Calculated properties

crystal; symmetry; system; functional; remark; result; measured
YCuAl2; Cmcm, No. 63; -; SevenNet-l3i5 (machine-learned potential); "doubtful: it relaxed to a cell whose proportions differ from the given one's by over 8%; without LO-TO splitting"; top zone-centre optical mode 315 cm⁻¹; -
Y2Zn2NiPtGe4; C222, No. 21; -; HSE03; -; "near-Fermi-level density of states (DOS, window half-width ≈ 0.4 eV) 0.190 states/eV per atom; ΔE_mix vs. I-4m2 YZnNiGe2 and I-4m2 YZnPtGe2 -5.418 meV per atom"; -
Pb2TeCl2; C2/m, No. 12; -; DD-r²SCANH; -; calculated energy band gap 2.75 eV; -
LaZn; Imma; -; r2SCAN; -; E_f -0.30 eV atom⁻¹; LaZn (Pm-3m): formation enthalpy -60 kJ/mol, or -0.311 eV per atom (give or take 0.053, at 298 K, by solution calorimetry in tin)
HfSn3O8; C2/m, No. 12; -; r2SCAN; -; bulk elastic modulus 214 GPa; -
RbVI3; P6_3/mmc, No. 194; -; r2SCAN; "not the ground state; doubtful"; harmonic mean of the directional hole effective masses 4.276 mₑ; -
BaLaNi2Bi2; P-3m1; -; TPSS; -; near-Fermi-level density of states (DOS, window half-width ≈ 0.2 eV) 0.751 states/eV per atom; -
Ga2SbSe; R-3m, No. 166; -; WC; -; "near-Fermi-level density of states (DOS, window half-width ≈ 0.2 eV) 0.366 states/eV per atom; ⟨v_F⟩ 9.953 10⁵ m/s"; -
tetragonal molybdenum dioxide; -; +1.2% shear deformation between [110] and [001]; PBEsol; without LO-TO splitting; top zone-centre optical mode 618 cm⁻¹; MoO2 (monoclinic, P21/c): highest zone-centre phonon 740 cm⁻¹ (film, Raman spectroscopy)
In4AlGaN4Sb2; P1, No. 1; -; MACE-MPA-0 (machine-learned potential); -; lowest zone-center optical phonon frequency (negative if imaginary) 27.63 cm⁻¹; -
HfCu2; P6/mmm, No. 191; under biaxial strain of +2.25% in the (0001) plane, other dimensions fixed; r2SCAN; doubtful; E(ε) − E(0) 16.28 meV per atom; -
ScAl2N3; P-6m2, No. 187; -0.75% uniaxial deformation along [1-100]; HSE06; -; calculated energy band gap 3.70 eV; -